Calculated properties

[HSE06, on the structure from r²SCAN, of the electrons alone, at long wavelengths] K2ZnN12 (space group I-42m): birefringence at the HSE06 level = 0.393, refractive index n (HSE06) = 1.543
[isotropic Eliashberg theory in PBEsol] AuHf2Sb3 (space group P-4m2): T_c (isotropic Migdal–Eliashberg) = 0.9 K
[HSE06 hybrid DFT] CaO2 (space group I4/mmm): magnetic moment per atom = 0.00 μ_B/atom
[r²SCAN, averaged at 300 K] ZnMnCaAs2 (space group P3m1): avg. m_h* = 0.36 mₑ
[r2SCAN meta-GGA] LiB3O5 (space group I-42d): atomic volume = 12.9 Å³ per atom [expt.: LiB3O5 (Pna21): volume 8.90 Å³/atom (293 K, diffraction)]
[r2SCAN meta-GGA] TiSrCl6 (space group P1): atomic volume = 27.5 Å³ per atom
[r2SCAN meta-GGA] In3MgLi2 (space group Pmma): solar-weighted absorptance of a planar surface = 22 %, localised surface plasmon Q factor (−ε_1/ε_2) for 250 nm light = 2.28, R(250 nm) = 76 %, visible light transmittance of a film 10 nm thick = 16 %, variation of reflectance R with polarisation at 250 nm = 5 points
[r²SCAN+rVV10] KI5O13 (space group P1): atomic volume = 15.9 Å³ per atom